First-principles data

Q: What does PET-OMAD-S (machine-learned potential) give for Ge11Sn (Cm)?
A: The lowest ω<sub>opt</sub>(Γ) (< 0 if imaginary) is 40.26 cm-1.

Task: estimate the PBE result for Pb<sub>9</sub>SnSi<sub>6</sub> (No. 156).
Answer: E<sub>f</sub> 0.42 eV atom⁻¹

Task: estimate the LDA result for Ti2V2AlN3 (P63mc) (at 12 GPa).
Answer: electronic DOS in a window of about ±0.4 eV centered on the Fermi energy 0.548 states/eV per atom

Task: estimate the PBEsol result for a sheet of GeSSe (+1.6% biaxial strain in its plane) (remark: doubtful).
Answer: electron affinity (EA) 5.63 eV

Task: estimate the rev-vdW-DF2 result for GaInSeTe (No. 160).
Answer: V/N 30.3 Å³/atom

Task: estimate the MACE-MPA-0 (machine-learned potential) result for hcp Cu (P63/mmc) (+3% biaxial strain in the (11-20) plane).
Answer: V/N 12.5 Å³/atom
In the lab, unstrained Cu (Fm-3m) shows a volume of 11.49 Å³/atom (180 K, diffraction).

Q: What does MACE-MPA-0 (machine-learned potential) give for Ga<sub>3</sub>AlCu<sub>4</sub>O<sub>8</sub> (No. 164)?
A: The Hill-averaged shear modulus G<sub>H</sub> is 58.54 GPa, the Young's modulus (Voigt–Reuss–Hill average) is 154.5 GPa, the elastic stiffness c11 is 214.6 GPa, the elastic stiffness c12 is 75.60 GPa, the elastic stiffness c13 is 85.33 GPa and the elastic stiffness c33 is 420.4 GPa.

Task: estimate the LDA result for delta-WN (+2% biaxial strain in the (0001) plane).
Answer: lowest ω<sub>opt</sub>(Γ) (< 0 if imaginary) 472.7 cm-1

Q: What does HSE06@PBE give for MgCdGa2Al2O8 (Imm2) (+2% uniaxial strain along [100], other dimensions held)?
A: The theoretical E<sub>g</sub> (direct) is 4.338 eV.

Task: estimate the SevenNet-0 (machine-learned potential) result for FePtNi2 (Pmm2) (-4.5% biaxial strain in the (001) plane, other dimensions held).
Answer: E<sub>strain</sub> 70.87 meV/atom and half-trace of the in-plane stress tensor (compression negative) -22.65 GPa

Task: estimate the HSE06@PBE result for wurtzite CdSe (No. 186) (+3% uniaxial strain along [0001]).
Answer: theoretical band gap E<sub>g</sub> 1.33 eV
Experiment gives unstrained CdSe (hexagonal, P63mc) a band gap of 1.7 eV.

Q: What does PBE+D3(BJ) give for WMoO2S2 (P-6m2) (at 2 GPa)?
A: The lowest ω<sub>opt</sub>(Γ) (< 0 if imaginary) is 30.30 cm-1.

Q: What does PBE+D3(BJ) give for HgCd<sub>2</sub>Mg<sub>2</sub>Se<sub>5</sub> (No. 160) (on the lattice of Mg2Cd2HgS5)?
A: The conduction-band effective mass is 0.09 m_e.

Task: estimate the PBE result for MgZnGe2O6 (R3) (remark: doubtful: it includes the strain energy of another functional's geometry).
Answer: E<sub>f</sub> -1.82 eV atom⁻¹

Q: What does PBEsol give for AlGa<sub>3</sub>InP<sub>5</sub> (No. 160) (+1.5% biaxial strain in the (0001) plane)?
A: The conduction-band effective mass is 0.16 m_e.

Task: estimate the PBE result for cubic antiperovskite ZnMn<sub>3</sub>C (no spin).
Answer: V/N 10.8 Å³/atom

Q: What does CHGNet 0.3.0 (machine-learned potential) give for CeSrO<sub>3</sub> (No. 156)?
A: The V/N is 15.8 Å³/atom.

Q: What does PET-OMat-S (machine-learned potential) give for HInO<sub>2</sub> (No. 31) (-2.4% biaxial strain in the (001) plane)?
A: The V/N is 10.1 Å³/atom.
In the lab, unstrained HInO2 (Pmn21) shows a volume of 9.80 Å³/atom (diffraction).

Task: estimate the HSE06 result for rhombohedral BaTiO3 (R3m) (+2% biaxial strain in the (0001) plane).
Answer: theoretical E<sub>g</sub> (direct) 4.375 eV
Experiment gives unstrained BaTiO3 (tetragonal, P4mm) a smallest direct gap of 3.13 eV (single crystal, 298 K, from k^2 extrapolation, optical absorption edge).

Task: estimate the PBE result for Al<sub>2</sub>Cs<sub>2</sub>SO<sub>3</sub> (No. 166) (-0.75% biaxial strain in the (0001) plane).
Answer: orientationally averaged effective hole mass (harmonic average) 1.910 m_e, E<sub>strain</sub> 1.525 meV/atom and half-trace of the in-plane stress tensor (compression negative) -1.508 GPa

Q: What does PBEsol give for RuTiBa<sub>2</sub>O<sub>6</sub> (No. 25)?
A: The electronic DOS in a window of about ±0.2 eV centered on the Fermi energy is 0.393 states/eV per atom, the spin polarization P close to the Fermi level is 9.34 % and the maximum spin magnetic moment on a single atom is 0.195 μ_B.

Task: estimate the PBE result for ZnSiN<sub>2</sub> (No. 160) (on the lattice of ZnGeN2) (remark: without LO-TO splitting).
Answer: maximum zone-center phonon frequency (no LO-TO splitting) 909 cm-1

Task: estimate the PET-OMat-S (machine-learned potential) result for a sheet of ZrTi3Te4P2 (+3% biaxial strain in its plane).
Answer: E<sub>strain</sub> 15.51 meV/atom and mean in-plane stress (σ<sub>xx</sub> + σ<sub>yy</sub>)/2 (negative in compression) 3.290 N/m

Q: What does PBE give for NiCo<sub>2</sub>Si<sub>6</sub> (No. 71) (at 8 GPa)?
A: The electronic DOS in a window of about ±0.2 eV centered on the Fermi energy is 0.207 states/eV per atom.

Task: estimate the PET-OMat-S (machine-learned potential) result for Ag<sub>3</sub>PS<sub>3</sub> (No. 161).
Answer: V/N 22.1 Å³/atom

Q: What does PBE give for Al<sub>2</sub>GaInSb<sub>4</sub> (No. 8)?
A: The E<sub>f</sub> is -0.15 eV atom⁻¹.

Task: estimate the PBE+U result for K2MgMnF6 (P4/mmm).
Answer: E<sub>f</sub> -3.30 eV atom⁻¹

Q: What does TPSS give for In<sub>2</sub>P<sub>3</sub> (No. 12)?
A: The electronic DOS in a window of about ±0.2 eV centered on the Fermi energy is 0.217 states/eV per atom.

Q: What does vdW-DF2 give for zinc-blende GaSb (F-43m) (+4.5% biaxial strain in the (001) plane)?
A: The V/N is 35.5 Å³/atom.

Q: What does PBE+SOC give for InPdK (No. 216)?
A: The theoretical band gap E<sub>g</sub> is 0.00 eV.

Task: estimate the GFN1-xTB (tight binding) result for moissanite-6H (SiC) (started as P63mc (form 2)).
Answer: bulk modulus B<sub>0</sub> 204 GPa
Experiment gives it a bulk modulus of 230.2 GPa (6H, pressure derivative fixed at 4, XRD).

Q: What does PBEsol give for ZnCdSi<sub>2</sub>O<sub>6</sub> (No. 15)?
A: The average nearest-neighbor distance at the 8-coordinate Cd site is 2.535 angstrom.